{"compound": "HgSb₂(011̄2) surface", "space_group": "P3̄m1", "method": "r2SCAN+rVV10", "remark": "perhaps lowered by a distortion", "surface energy per unit area [J m⁻²]": 0.5}
{"compound": "Li₂Mn₂Si₂O₇", "space_group": "Ama2", "system": "gap: HSE06, wavelength: 248, period: 100, width: 30, height: 150", "method": "r2SCAN+U+rVV10 with the gap of HSE06, with independent particles", "film n at 248 nm": 1.87, "248 nm k value of the film": 0.03}
{"compound": "MgCu₂Si", "space_group": "Fm3̄m", "method": "r²SCAN", "theoretical density [g/cm³]": 5.66, "formation energy ΔE_cp relative to the most competing phases [meV/atom]": 181, "crystal binding energy relative to isolated atoms [eV/atom]": 3.56, "N(E_F) [per eV per atom]": 0.18}
{"compound": "ScGaS₃", "space_group": "Cmc2₁", "system": "temperature: 900, carriers: electrons, doping: 19", "method": "strained cells' stresses (r2SCAN+rVV10)", "P-wave modulus (AMSET input) [GPa]": 69}
{"compound": "Ho10Pb4C3", "space_group": "I4/mmm", "method": "r²SCAN", "V/N [A^3/atom]": 24}
{"compound": "As₂OS₂(11̄0) surface", "space_group": "P1̄", "method": "r2SCAN+rVV10", "surface energy per unit area [J m⁻²]": 0.3}
{"compound": "OsSn", "space_group": "P2₁3", "system": "temperature: 300, mass of: Os, mass: 101.1", "method": "Boltzmann equation in r2SCAN, with Os's mass set to 101.1", "directionally averaged κ_L at 300 K from the r2SCAN phonon BTE with one element's mass altered [W m⁻¹ K⁻¹]": 4.43, "lattice thermal conductivity along the most conductive direction at 300 K (BTE, r2SCAN, atomic mass of one element changed) [W m⁻¹ K⁻¹]": 4.43, "lattice thermal conductivity along the least conductive direction at 300 K (BTE, r2SCAN, one element's atomic mass modified) [W m⁻¹ K⁻¹]": 4.43, "κ_L,max/κ_L,min at 300 K (r²SCAN, BTE, mass of one element modified)": 1.00, "orientationally averaged lattice thermal conductivity κ_l at 300 K with monoisotopic elements and mass substitution on one species (Peierls–Boltzmann equation, r2SCAN) [W m⁻¹ K⁻¹]": 4.48, "average frequency-normalised phonon broadening at 300 K from Boltzmann transport in r2SCAN with a modified mass for one element [%]": 1.25}
{"compound": "CaNiPd₃O₈", "space_group": "R3̄m", "method": "r²SCAN", "enthalpy of formation [eV/atom]": -1.1}
{"compound": "inverse perovskite La₃InO", "method": "r²SCAN", "λ⟨ω²⟩ [meV²]": 102, "r2SCAN logarithmically averaged phonon energy ħω_log, with the spin-orbit coupling correction if any [meV]": 13.1}
{"compound": "AgZnGaS₃", "space_group": "C222₁", "method": "r²SCAN", "bulk elastic modulus [GPa]": 73}
{"compound": "InSe", "space_group": "R3m", "method": "HSE06+D3", "calculated energy band gap [eV]": 1.1, "experiment": "band gap 1.35 eV (layered bulk crystal, polytype not specified, optical transmission)"}
{"compound": "La₂PdCu₃", "space_group": "Imm2", "system": "spin-orbit: if heavy", "method": "isotropic Eliashberg theory in r2SCAN", "isotropic Eliashberg T_c [K]": 1.5}
{"compound": "La₂Cu₂Sn", "space_group": "P4/mbm", "method": "r²SCAN", "theoretical density [g/cm³]": 7.30, "formation energy ΔE_cp relative to the most competing phases [meV/atom]": 69, "crystal binding energy relative to isolated atoms [eV/atom]": 4.24, "N(E_F) [per eV per atom]": 0.55}
{"compound": "Cu2BeGeS4", "space_group": "I-42m", "system": "bands: hse06, direction: fastest, kelvin: 300, field: 100, length: 50, screening: 0.0072", "method": "ensemble Monte Carlo (on r2SCAN's valleys corrected by HSE06, with an input set by hand)", "remark": "with an input chosen by hand", "Monte Carlo electron mobility along the field [cm2/V·s]": 380}
{"compound": "BaPtBi", "space_group": "P6̄m2", "method": "r²SCAN", "bulk elastic modulus [GPa]": 54}
{"compound": "Li₂CrO₄", "space_group": "Pmn2₁", "method": "r²SCAN", "V/N [A^3/atom]": 13, "experiment": "Li2CrO4 (R-3): volume 12.68 Å³/atom (diffraction)"}